With GLLB-SC, we obtain for AsSSi in P-1, No. 2 a conduction-band effective mass of 0.60 m_e.
With EAM (force field), we obtain for α-Ti in P63/mmc (-1.2% biaxial strain in the (10-10) plane) (remark: without LO-TO splitting) a highest Γ-point phonon frequency of 329 cm-1.
With HISS, we obtain for AsGaInP in P-4m2, No. 115 (+1.5% uniaxial strain along [001], other dimensions held) a calculated energy gap of 1.54 eV.
With DFT-r2SCAN, we obtain for rock-salt MgSe in Fm-3m (at 4.5 GPa) an average volume per atom of 19.2 Å³ per atom.
Calculations on NOTa in C2/m, No. 12 (+2.4% biaxial strain in the (100) plane) with DFT-r2SCAN yield a strain energy E_s of 17.64 meV per atom and an average in-plane stress (tensile positive) of 8.673 GPa.
With DFT-PBEsol, we obtain for Ag₄CsKRb₂S₄ in C2/m, No. 12 an E_f of -0.66 eV per atom.
With DFT-HSE06, we obtain for ScTiO in P4/nmm an E_f of -1.99 eV per atom.
With PET-MAD-S 1.6 (machine-learned potential), we obtain for Al₆AsP₅ in C222, No. 21 (+0.8% uniaxial strain along [010]) a mean κ_lat (T = 300 K) of 50.93 W/(m K) and an average lattice thermal conductivity of the isotopically pure crystal at 300 K of 50.93 W/(m K).
With DFT-PBEsol, we obtain for GeSc₂Te in P6₃/mmc, No. 194 a calculated energy gap of 0.00 eV.
Calculations on L12 Pt₃Sn in Pm-3m, No. 221 (+2% biaxial strain in the (001) plane) with MS0 yield a density of electronic states g(E) within roughly 0.2 eV on either side of the Fermi level of 0.287 states/eV per atom, a mean Fermi speed of 3.539 10⁵ m/s, a strain energy E_s of 11.65 meV per atom and an average in-plane stress (tensile positive) of 5.082 GPa.
With DFT-PBEsol, we obtain for HfPtAg2 in I4/mmm (remark: without LO-TO splitting) a highest Γ-point phonon frequency of 174 cm-1.
With TM, we obtain for BaPtSi₃ in I4mm, No. 107 a density of electronic states g(E) within roughly 0.2 eV on either side of the Fermi level of 0.325 states/eV per atom.
With DFT-PBEsol, we obtain for Cs4KCuO2Te in P4/mmm (on the lattice of Cs4KCuO2Se) (remark: without LO-TO splitting) a highest Γ-point phonon frequency of 625 cm-1.
With DFT-HSE06, we obtain for Au₂InY₃ in P4/mmm, No. 123 (-1% biaxial strain in the (100) plane) (remark: without LO-TO splitting) a highest Γ-point phonon frequency of 173 cm-1.
Calculations on BaLaP₂Pd₂ in P-3m1, No. 164 (at 3 GPa) with WC yield a density of electronic states g(E) within roughly 0.2 eV on either side of the Fermi level of 0.263 states/eV per atom.
Calculations on Hf₂Si₂TiZr in Fmm2, No. 42 with optB86b-vdW yield an E_f of -0.71 eV per atom.
Calculations on AuNb in Pmma, No. 51 with DFT-r2SCAN yield an E_f of -0.14 eV per atom.
With DFT-r2SCAN, we obtain for O₆Ra₂SnZr in Fm-3m, No. 225 (remark: doubtful) a hole effective mass (harmonic mean over directions) of 1.324 m_e.
With DFT-r2SCAN, we obtain for S₂Se₃Sn₃Ti in P3m1, No. 156 (remark: doubtful: it includes the strain energy of another functional's geometry) an E_f of -0.50 eV per atom.
With PBE0, we obtain for B₂NP in R3m, No. 160 (+3% biaxial strain in the (10-10) plane) a calculated energy gap of 1.45 eV.
With DFT-r2SCAN, we obtain for Cd₃MgTe₄ in Amm2, No. 38 (remark: without LO-TO splitting) a highest Γ-point phonon frequency of 249 cm-1.
With DFT-r2SCAN, we obtain for CoCu₂Ni₃Sn₂ in Fmmm, No. 69 (at 6 GPa) (remark: without LO-TO splitting) a highest Γ-point phonon frequency of 287 cm-1.
Calculations on Sr2CaPd3Si6 in C2/m (on the lattice of Sr2CaNi3Si6) with DFT-r2SCAN yield a lowest ω_opt(Γ) (< 0 if imaginary) of 36.84 cm-1.
With vdW-DF3-opt2, we obtain for Mg2STe in I-42d an average volume per atom of 27.7 Å³ per atom.
With DFT (LDA), we obtain for HfIn3N4 in Pm-3m (+0.8% biaxial strain in the (110) plane) a density of electronic states g(E) within roughly 0.2 eV on either side of the Fermi level of 0.265 states/eV per atom.
With DFT-r2SCAN, we obtain for 1T-palladium ditelluride (-1.5% uniaxial strain along [0001]) an average volume per atom of 24.9 Å³ per atom. As measured, unstrained PdTe2 (P-3m1) has a volume of 23.90 Å³/atom (113 K, diffraction).
With DFT-HSE06, we obtain for BrF₂K₃ in Immm, No. 71 a lowest ω_opt(Γ) (< 0 if imaginary) of 48.77 cm-1.
Calculations on antimony sulfochloride in P3m1, No. 156 with HSE06+D3(BJ) yield a calculated E_g (direct) of 1.771 eV.
With HISS+SOC, we obtain for K3Ag2AuF6 in C2/m a conduction-band effective mass of 1.30 m_e.
Calculations on Ca₄PSn in P4/mmm, No. 123 with LDA (VWN) yield a density of electronic states g(E) within roughly 0.4 eV on either side of the Fermi level of 0.418 states/eV per atom.
With DFT-PBEsol, we obtain for rocksalt gallium nitride (+3% biaxial strain in the (110) plane) a strain energy E_s of 26.42 meV per atom and an average in-plane stress (tensile positive) of 14.45 GPa.
With DFT-PBEsol, we obtain for Ti3RhZn2 in P4mm a cell length a of 3.117 Å, a c-axis length of 9.197 Å, a calculated density of 7.010 g/cm³ and a mean nearest-neighbor separation of 2.654 Å.